Simulation summary

PET-OMat-S (machine-learned potential) run on strontium hafnium bismuth antimonide SrHfBi2Sb4 [P4/mmm] finished: mean atomic volume = 28 Å³ per atom
MACE-MPA-0 (machine-learned potential) run on hexagonal OZr [P-62m] finished: mean atomic volume = 13 Å³ per atom; vs experimental value: OZr (Fm-3m): volume = 12.33 Å³/atom (diffraction)
rigid-ion Morse (force field) run on GeO8SiZr2 [Pmmm] finished: mean atomic volume = 11 Å³ per atom
r2SCAN+D3(BJ)-ATM run on Mg3O8SiSnZn [R3m] finished: mean atomic volume = 10 Å³ per atom
PBEsol run on SeTe5Zn6 [P-4m2] finished: mean atomic volume = 27 Å³ per atom
PBE run on As2Ge2O [Cmc2_1] finished: mean atomic volume = 23 Å³ per atom
PBE run on strontium barium lead fluoride SrBaPbF6 [P3m1] finished: mean atomic volume = 19 Å³ per atom
PET-OMat-S (machine-learned potential) run on yttrium indium gallium nitride YIn2Ga9N12 [P1] finished: mean atomic volume = 13 Å³ per atom
EAM (force field) run on intermetallic CoNiCu [P3m1] finished: mean atomic volume = 11 Å³ per atom
r2SCAN run on strontium hafnium titanium oxide Sr2HfTiO6 [I4/m] finished: mean atomic volume = 13 Å³ per atom
PBEsol run on magnesium zinc oxide MgZn3O4 [Pm] finished: mean atomic volume = 12 Å³ per atom
PET-MAD-S 1.6 (machine-learned potential) run on chalcostibite CuSbS2 [Pnma] finished: mean atomic volume = 21 Å³ per atom; vs experimental value: volume = 20.70 Å³/atom (diffraction)
PET-OMat-S+D3(BJ) (machine-learned potential) run on H2KNaS2 [Pm] finished: mean atomic volume = 19 Å³ per atom
bond-order (force field) run on Cd5SeTe4 [R3m] finished: mean atomic volume = 33 Å³ per atom
r2SCAN run on InSe4Ta4Te4 [F-43m] finished: mean atomic volume = 26 Å³ per atom
SevenNet-l3i5 (machine-learned potential) run on AuCuSn2 [Pnnm] finished: mean atomic volume = 22 Å³ per atom